- orthorhombic ordered Na0.5Li1.5O in #72: r²SCANh volume 9 Å³ per atom
- rhombohedral Na3Cr3TiO8 in #166: r²SCAN+U volume 11 Å³ per atom
- hexagonal SrRh6As4 in #187: r2SCAN volume 16 Å³ per atom [lab value: volume = 15.66 Å³/atom (diffraction)]
- hexagonal Fe3Ge2Sb in #191: r2SCAN volume 16 Å³ per atom
- orthorhombic NaNb2O4 in #25, non-spin-polarized: r2SCAN energy of formation -2.6 eV per atom
- hexagonal LiSr2Mg2N3 in #194: PBE volume 15 Å³ per atom
- tetragonal beryllium silicon nitride in #115: PBE computed least direct gap 3.60 eV
- triclinic KCrO2Cl2 in #2: r2SCAN density 2.23 g/cm³, cohesive energy 3.92 eV/atom
- orthorhombic magnesium silver antimonide in #63: r2SCAN density 6.15 g/cm³, energy above competing phases 93 meV/atom, cohesive energy 2.57 eV/atom, states at Fermi level 0.36 per eV per atom
- Nd3HgN in Pm-3m: PBE (remark: 4f moments left out) net moment 0.0 μB per atom
- α-sodium ferrite in #166: PBE volume 11 Å³ per atom [lab value: NaFeO2 (Pna21): volume = 13.60 Å³/atom (diffraction)]
- As2O3 in Ima2: PBE energy of formation -0.9 eV per atom [lab value: As2O3 (phase not stated): formation enthalpy = -157 kcal/mol (298 K)]